First-principles data

| Crystal | Space group | Functional | Result | experiment |
|---|---|---|---|---|
| orthopyroxene MnGeO₃ | - | r2SCAN+D4 | V/N 12.1 Å³ per atom | volume = 12.07 Å³/atom (diffraction) |
| NaFeO2 | Pna21 | vdW-DF-cx | V/N 13.5 Å³ per atom | volume = 13.60 Å³/atom (diffraction) |
| rubidium-intercalated graphite (RbC₈) | - | vdW-DF2 | lattice parameter along the a axis 4.983 Å; unit-cell edge length b 8.629 Å; c-axis length 23.696 Å | a = 4.94, c = 22.73 Å (KC8 type, on the paper's own axes) |
| cubic C | Fd-3m | r2SCAN0 | ion-clamped dielectric constant 5.53 | electronic permittivity = 5.66 (diamond, square of refractive index) |
| M'-YTaO₄ | - | r2SCAN0 | formation energy per atom -3.62 eV per atom | formation enthalpy = -2067 kJ/mol (M' monoclinic, powder, 298 K, oxide melt solution calorimetry with literature oxide enthalpies) |
| cubic Mg₂Sn | - | rVV10 | theoretical bandgap 0.00 eV | band gap = 0.2 eV |
| hexagonal CrH | - | rVV10 | second-order elastic constant C33 458 GPa; second-order elastic constant C44 186 GPa; second-order elastic constant C66 132 GPa | - |
| cubic ScCo₂ | Fd-3m | MACE-MPA-0 (a learned potential that was trained on PBE), at its own relaxed structure and not DFT's | formation energy per atom -0.35 eV per atom | formation enthalpy = -97.49 kJ/mol (powder, direct synthesis calorimetry) |